First-principles data

Within PBEsol, Ta$_{2}$WO$_{8}$ (tantalum tungsten oxide) (Cm) (+0.75% (001) biaxial strain) is found to have a lattice constant a of 20.78 Å, a lattice constant b of 3.825 Å, a lattice constant c of 3.864 Å, a density of 7.286 g/cm³, a mean distance to the nearest neighbour of 1.903 Å and a strain normal to the (001) plane of -0.300 %. Within r2SCAN, NiAs-type BaO (P63/mmc) (+2.4% uniaxial strain along [1-100]) is found to have a lattice constant a of 3.844 Å, a lattice constant c of 6.601 Å, a density of 6.141 g/cm³, a mean distance to the nearest neighbour of 2.731 Å, a shortest distance from Ba to its first shell of neighbours of 2.731 Å and a longest distance from Ba to its first shell of neighbours of 2.787 Å. When unstrained BaO (cubic, Fm-3m) is measured, the density is 5.992 g/cm³ (single crystal, 298 K). Cs2Rb2OIBr (I4mm) was studied in r2SCAN, where its lattice constant a equals 5.600 Å, its lattice constant c equals 18.50 Å, its density equals 3.775 g/cm³ and its mean distance to the nearest neighbour equals 3.048 Å. Within r2SCAN, Rb3NbSeTe3 (R3m) is found to have a lattice constant a of 12.62 Å, a lattice constant c of 7.332 Å, a density of 3.996 g/cm³, a mean distance to the nearest neighbour of 2.851 Å, a shortest distance from Se to its first shell of neighbours of 2.371 Å and a longest distance from Se to its first shell of neighbours of 2.371 Å. the Ti-Ta-W compound TiTa$_{2}$W (Immm) was studied in r2SCAN, where its lattice constant a equals 3.253 Å, its lattice constant b equals 4.626 Å, its lattice constant c equals 9.127 Å, its density equals 14.35 g/cm³, its mean distance to the nearest neighbour equals 2.744 Å and its mean distance from W to its 8 nearest neighbours equals 2.772 Å. Within r2SCAN, YAgSe$_{2}$ (yttrium silver selenide) (P2$_{1}$2$_{1}$2$_{1}$) is found to have a lattice constant a of 4.244 Å, a lattice constant b of 6.820 Å, a lattice constant c of 13.78 Å, a density of 5.906 g/cm³ and a mean distance to the nearest neighbour of 2.751 Å. As measured, it has a density of 5.79 g/cm³ (orthorhombic, AgErSe2 type, X-ray density). the Co-Ni-Ag-Cu compound CoNiAgCu (Pmm2) was studied in r2SCAN, where its lattice constant a equals 2.611 Å, its lattice constant b equals 4.370 Å, its lattice constant c equals 4.451 Å, its density equals 9.452 g/cm³ and its mean distance to the nearest neighbour equals 2.521 Å. Within r2SCAN, Hf$_{2}$N$_{2}$S (I4/mmm) is found to have a lattice constant a of 3.977 Å, a lattice constant c of 12.64 Å, a density of 6.928 g/cm³ and a mean distance to the nearest neighbour of 2.184 Å. Within r2SCAN, HgTl$_{2}$PbCl$_{4}$ (mercury thallium lead chloride) (C2/m) (-3% (100) biaxial strain) is found to have a lattice constant a of 14.18 Å, a lattice constant b of 4.240 Å, a lattice constant c of 8.734 Å, a density of 6.471 g/cm³, a mean distance to the nearest neighbour of 3.008 Å and a shortest distance from Cl to its first shell of neighbours of 2.872 Å. BeZn$_{3}$Se$_{4}$ (beryllium zinc selenide) (Pm) was studied in r2SCAN, where its lattice constant a equals 6.432 Å, its lattice constant b equals 3.904 Å, its lattice constant c equals 6.784 Å, its density equals 5.079 g/cm³, its mean distance to the nearest neighbour equals 2.349 Å and its β of the conventional cell equals 90.03 °. the Ni-Au compound NiAu (P4/nmm) was studied in r2SCAN, where its lattice constant a equals 2.834 Å, its density equals 15.05 g/cm³, its mean distance to the nearest neighbour equals 2.530 Å and its shortest distance from Ni to its first shell of neighbours equals 2.392 Å. B2 PdCu (Pm-3m) was studied in r2SCAN, where its lattice constant a equals 2.980 Å, its density equals 10.67 g/cm³ and its mean distance to the nearest neighbour equals 2.581 Å. In experiments on it, a = 2.995 Å (CsCl type (B2)). Within PBEsol, Bi$_{2}$TmO$_{4}$Br (P4/mmm) is found to have a lattice constant a of 3.845 Å, a lattice constant c of 9.103 Å, a density of 9.016 g/cm³ and a mean distance to the nearest neighbour of 2.392 Å. In the lab, it shows a = 3.853, c = 9.137 Å (diffraction). Within r2SCAN, ordered Sn$_{0.375}$Ge$_{0.625}$ (P$\bar{4}$m2) is found to have a lattice constant a of 4.253 Å, a lattice constant c of 12.06 Å, a density of 5.473 g/cm³, a mean distance to the nearest neighbour of 2.593 Å, a shortest distance from Ge to its first shell of neighbours of 2.524 Å and a longest distance from Ge to its first shell of neighbours of 2.639 Å. Within r2SCAN, the Pt-In compound PtIn (R$\bar{3}$m) (remark: doubtful: the k-mesh, or the interpolation on it, may be too coarse) is found to have a lattice constant a of 4.636 Å and a lattice constant c of 5.705 Å. HgAcO$_{6}$I (P312) was studied in r2SCAN, where its lattice constant a equals 5.644 Å, its lattice constant c equals 5.122 Å, its density equals 7.644 g/cm³, its mean distance to the nearest neighbour equals 2.011 Å, its shortest distance from Hg to its first shell of neighbours equals 2.347 Å and its longest distance from Hg to its first shell of neighbours equals 2.347 Å. Within rVV10, ordered Zr$_{0.5}$Ti$_{0.5}$Te$_{2}$ (C2/m) (ε_[100] = +2.4%, uniaxial) is found to have a lattice constant a of 15.33 Å, a lattice constant b of 3.911 Å, a lattice constant c of 6.805 Å, a density of 5.965 g/cm³, a mean distance to the nearest neighbour of 2.848 Å and a shortest distance from Zr to its first shell of neighbours of 2.913 Å. Within r2SCAN, the Cu-Rh compound Cu$_{3}$Rh (Immm) is found to have a lattice constant a of 3.691 Å, a lattice constant b of 3.687 Å, a lattice constant c of 7.144 Å, a density of 10.03 g/cm³, a mean distance to the nearest neighbour of 2.566 Å and a mean distance from Rh to its 12 nearest neighbours of 2.581 Å. InGa2AlSb4 (I-4) was studied in r2SCAN, where its lattice constant a equals 6.253 Å, its lattice constant c equals 12.47 Å, its density equals 5.233 g/cm³ and its mean distance to the nearest neighbour equals 2.680 Å. InAl2NAs2 (I-4m2) (+2% biaxial strain in the (001) plane) was studied in r2SCAN, where its lattice constant a equals 3.899 Å, its lattice constant c equals 15.30 Å, its density equals 4.749 g/cm³, its mean distance to the nearest neighbour equals 2.274 Å, its shortest distance from In to its first shell of neighbours equals 2.569 Å and its longest distance from In to its first shell of neighbours equals 2.569 Å. Within r2SCAN, Ga$_{3}$P$_{2}$As (P3m1) is found to have a lattice constant a of 3.904 Å, a lattice constant c of 9.561 Å, a density of 4.553 g/cm³, a mean distance to the nearest neighbour of 2.372 Å, a shortest distance from As to its first shell of neighbours of 2.414 Å and a longest distance from As to its first shell of neighbours of 2.448 Å. Within HSE06, Ca$_{2}$In$_{3}$GaTe$_{8}$ (calcium indium gallium telluride) (Pm) (+1.2% (010) biaxial strain) is found to have a lattice constant a of 6.819 Å, a lattice constant b of 11.52 Å, a lattice constant c of 6.899 Å, a density of 5.207 g/cm³, a mean distance to the nearest neighbour of 2.825 Å and a shortest distance from Ca to its first shell of neighbours of 3.333 Å. dicopper tin trisulfide (Cc) (ε_[001] = +0.5%, uniaxial) was studied in PBEsol, where its lattice constant a equals 6.596 Å, its lattice constant b equals 11.39 Å, its lattice constant c equals 6.649 Å, its density equals 4.838 g/cm³, its mean distance to the nearest neighbour equals 2.295 Å and its shortest distance from S to its first shell of neighbours equals 2.265 Å. In experiments on Cu2SnS3 (Cc), a = 6.653, b = 11.537, c = 6.665 Å (single crystal, single-crystal X-ray diffraction, on the paper's own axes). In experiments on unstrained Cu2SnS3 (monoclinic, Cc), the density is 4.708 g/cm³ (X-ray density). Sr2Mn2OTe2F2 (I4/mmm) (-1% uniaxial strain along [110]) was studied in HSE06, where its lattice constant a equals 4.212 Å, its lattice constant c equals 20.65 Å, its density equals 5.388 g/cm³, its mean distance to the nearest neighbour equals 2.480 Å, its shortest distance from O to its first shell of neighbours equals 2.106 Å and its longest distance from O to its first shell of neighbours equals 2.106 Å.